{"compound": "Ag5Ba", "space_group": "P6/mmm", "method": "DFT (PBEsol)", "lattice constant a [Å]": 5.734, "lattice constant c [Å]": 4.568, "density [g/cm³]": 8.639, "mean distance to the nearest neighbour [Å]": 2.902, "shortest distance from Ba to its first shell of neighbours [Å]": 3.310, "longest distance from Ba to its first shell of neighbours [Å]": 3.666, "observed": "a = 5.72, c = 4.645 Å (diffraction)"}
{"compound": "Mo4SSe5Te2", "space_group": "Pm", "method": "PBE+D3(BJ)", "lattice constant a [Å]": 5.734, "lattice constant b [Å]": 3.311, "lattice constant c [Å]": 12.87, "density [g/cm³]": 7.244, "mean distance to the nearest neighbour [Å]": 2.527, "β of the conventional cell [°]": 90.01}